monoclinic Zr$_{2}$Se$_{3}$S in #8 | LDA (VWN) (remark: doubtful: the gap is so narrow that the bands may be crossed or inverted) | calculated E$_{g}$^dir: 0.175 eV
hexagonal CaCdGeP$_{2}$ in #186 | PBE0+D3(BJ)-ATM | calculated E$_{g}$^dir: 1.195 eV
monoclinic SnSSe in #12 | PBE+D3(BJ) | calculated E$_{g}$^dir: 0.987 eV
roquesite (copper indium sulfide), (110) face, thickness t = 5.8 Å | DFT-LDA | calculated E$_{g}$^dir: 0.914 eV [lab value: bulk CuInS2 (chalcopyrite, I-42d): band gap 1.5 eV (298 K)]
CsRbAu$_{2}$Se$_{2}$, slab cut parallel to the (010) plane, ~11 Å thick, indexed on the ordered crystal's axes | HSE06@PBE | calculated E$_{g}$^dir: 2.429 eV
wurtzite cadmium telluride, (11$\bar{2}$0) face, thickness t = 11.7 Å | DFT (PBEsol) | calculated E$_{g}$^dir: 1.347 eV [lab value: CdTe (wurtzite, P63mc): band gap 1.53 eV (nanostructure, micro-photoluminescence)]
orthorhombic zirconium titanate (ZrTiO$_{4}$) in #31, (100) face, thickness t = 5.8 Å | HSE06 hybrid DFT | calculated E$_{g}$^dir: 5.738 eV [lab value: bulk ZrTiO4 (alloy, Pbcn): band gap 3.65 eV (diffuse reflectance at room temperature)]
ZrSnS4 in P2/m, sheet, 1 layer | r2SCAN+D3(BJ) | calculated E$_{g}$^dir: 1.266 eV
rhombohedral InGa$_{2}$Al$_{2}$Sb$_{5}$ in #160, (11$\bar{2}$0) face, thickness t = 8.9 Å | HSEsol | calculated E$_{g}$^dir: 1.530 eV
rhombohedral Ga$_{2}$Al$_{3}$Sb$_{4}$As in #160, (11$\bar{2}$0) face, thickness t = 4.3 Å | PBEsol+D3(BJ) | calculated E$_{g}$^dir: 1.500 eV
YScN2 in P4/mmm, (110) surface, 7.1 Å film | WC (remark: doubtful: the gap is so narrow that the bands may be crossed or inverted) | calculated E$_{g}$^dir: 0.122 eV
WSTe in P63mc, sheet, 2 layers | PBE+D3(BJ) (remark: doubtful: the gap is so narrow that the bands may be crossed or inverted) | calculated E$_{g}$^dir: 0.552 eV
orthorhombic Pb$_{3}$SSe$_{2}$ in #71 | DFT (PBEsol) | calculated E$_{g}$^dir: 0.164 eV
3R-WS2 in R3m, sheet, 1 layer | DFT-LDA | calculated E$_{g}$^dir: 2.012 eV [lab value: bulk WS2 (3R, R3m): smallest direct gap 2.06 eV (77 K, A exciton transition energy, exciton binding not added)]
orthorhombic BaSrZn$_{2}$O$_{2}$S$_{2}$ in #38, (010) face, thickness t = 9.6 Å | r2SCAN meta-GGA | calculated E$_{g}$^dir: 2.444 eV
alpha-PbO2-type titanium dioxide | HSEsol | calculated E$_{g}$^dir: 4.149 eV [lab value: TiO2 (anatase, I41/amd): smallest direct gap 3.5 eV]
hexagonal ZrSiC$_{2}$ in #186, (10$\bar{1}$0) face, thickness t = 5.7 Å | DFT (PBE) (remark: doubtful: the gap is so narrow that the bands may be crossed or inverted) | calculated E$_{g}$^dir: 0.362 eV
hexagonal indium monosulfide (InS) in #194, ultrathin sheet, 1-layer | r2SCAN+D3(BJ) | calculated E$_{g}$^dir: 2.394 eV [lab value: bulk InS (orthorhombic, Pnnm): smallest direct gap 2.58 eV (single crystal, 10 K, optical absorption)]
GaAl4P5 in R3m | HSE06 hybrid DFT | calculated E$_{g}$^dir: 3.010 eV
monoclinic Sn$_{4}$Se$_{5}$S$_{3}$ in #8, ultrathin sheet, 1-layer | HSE06@PBE | calculated E$_{g}$^dir: 1.658 eV
ferruccite (sodium tetrafluoroborate), (001) face, thickness t = 10.4 Å | PBE+D3(BJ) | calculated E$_{g}$^dir: 8.178 eV
orthorhombic antimony selenide (Sb$_{2}$Se$_{3}$) in #62 | HSE06+D3(BJ) | calculated E$_{g}$^dir: 1.269 eV [lab value: smallest direct gap 1.22 eV]
t-zirconia | DFT-LDA | calculated E$_{g}$^dir: 3.872 eV [lab value: ZrO2 (tetragonal, P42/nmc): smallest direct gap 5.87 eV (film, nanostructure, 5 nm layers in Al2O3 nanolaminate, Al2O3 absorption subtracted, optical transmission and reflection)]
trigonal Ge$_{2}$Bi$_{2}$Se$_{5}$ in #164, ultrathin sheet, N = 2 layers | r2SCAN meta-GGA | calculated E$_{g}$^dir: 0.720 eV